DFT results

## B11 AgZr in P4/nmm
RPBE results
lattice constant a: 3.524 Å
lattice constant c: 6.719 Å
lab value: a = 3.471, c = 6.603 Å (B11)

## face-centered cubic rhodium
r²SCAN results
volume: 13.7 Å³/atom
lab value: volume 13.75 Å³/atom (diffraction)

## ferroelectric tin thiohypodiphosphate, r2SCAN-optimized structure
G₀W₀@r2SCAN results
calculated least direct gap: 3.35 eV

## rock-salt rubidium chloride
PBE0 results
bulk modulus: 15 GPa
lab value: bulk modulus 16 GPa (cubic, polycrystal, 293 K)

## cuprous chromite in R-3m
BLYP results
elastic constant C33: 407 GPa
elastic constant C44: 35.8 GPa
elastic constant C66: 64.7 GPa
lab value: C33 470 GPa (experimental value quoted from Aktas et al.)

## hexagonal terbium indate in P6_3cm, r2SCAN-optimized structure
G0W0 and the Bethe-Salpeter equation, for the lowest exciton, which may be dark or indirect results
remark: estimated for the indirect exciton, with the direct one at 3.92 eV; 4f levels left out
calculated optical gap: 3.65 eV

## BaHgS2 in Pmc21, on the r2SCAN+rVV10 structure
G₀W₀@PBE results
calculated band gap: 2.02 eV

## TlPbI3 in Cmcm
PBE0 results
volume: 42.9 Å³/atom
lab value: volume 40.81 Å³/atom (diffraction)